Calculated properties

Ba3ZrTi2O9 in Pmm2 by r²SCAN -> calculated band gap 2.57 eV
Sn3PbS4 in Pm-3m by B3PW91 -> calculated band gap 0.00 eV
Ba4Zr3SnO12 in P4/mmm by PBE0 -> calculated band gap 5.13 eV
Na5AgF6 in P2/m, under uniaxial strain of +0.8% in the [100] direction by PBE+D3 -> calculated band gap 2.46 eV
FeOCl-type zirconium nitride bromide, +1.6% equibiaxial strain in (001) by LAK -> calculated band gap 2.25 eV
Cu2CdSnO4 in P312 by r²SCAN -> calculated band gap 0.00 eV
SrSnZr2O6 in P4/mmm, pressure: 4 GPa by PBE0@PBE -> calculated band gap 4.91 eV
ordered WS1.5Te0.5 in P3m1 by HSE06@PBE -> calculated band gap 1.02 eV
SnGeSi4 in P3m1 by HSE03 -> calculated band gap 0.57 eV
ordered CdS0.5Te0.5 in R3m by r²SCAN -> calculated band gap 0.46 eV
L11 CuPt in R-3m, fixed NiPt cell by MS2 -> calculated band gap 0.00 eV
ordered Sn0.5Si0.5O2 in F-43m by HSE06@PBE -> calculated band gap 4.69 eV
rutile titanium dioxide, -1.5% equibiaxial strain in (001) by GGA-PBE -> calculated band gap 1.81 eV [experimental value: unstrained TiO2 (rutile, P42/mnm): band gap = 3.0 eV (direct)]
HfSnO4 in P-4m2, at 20 GPa by SCAN -> calculated band gap 2.94 eV
cubic LaAlO3 in Pm-3m, -3% biaxial strain in the (110) plane by HSE06@PBE -> calculated band gap 4.88 eV [experimental value: unstrained LaAlO3 (R-3c): band gap = 5.6 eV (single crystal, optical measurement)]
MoReS2Se2 in P3m1, pressure: 4.5 GPa by GGA-PBE -> calculated band gap 0.00 eV
hexagonal-diamond Ge in P63/mmc, -0.75% biaxial strain in the (0001) plane by revPBE -> calculated band gap 0.00 eV
Sr2FeNiO6 in Fm-3m by DFT-LDA -> calculated band gap 0.00 eV
W3MoS7Se in P3m1, -1.5% uniaxial strain along [1-100] by HSE06@PBE -> calculated band gap 1.17 eV
hexagonal boron nitride, -3% equibiaxial strain in (0001), other strain components zero by optB88-vdW -> calculated band gap 3.86 eV [experimental value: unstrained BN (hexagonal, P63/mmc): band gap = 6.4 eV (approximate)]
MgLa2S4 in Fd-3m, pressure: 3 GPa by HSE06@PBE -> calculated band gap 2.50 eV
ordered GaP0.5As0.5 in Pmn21 by HSEsol -> calculated band gap 1.63 eV [experimental value: GaP0.5As0.5 (alloy, F-43m): band gap = 2.0 eV (300 K)]
cubic lead hafnate by GGA-PBE -> calculated band gap 2.42 eV [experimental value: PbHfO3 (perovskite, Pbam): band gap = 3.4 eV (optical measurement)]
β-gallium selenide in P63/mmc, shear strain of +1.12% between the [1-100] and [0001] directions by PBE+D3(BJ) -> calculated band gap 0.84 eV [experimental value: unstrained GaSe (P63/mmc): band gap = 2.0 eV]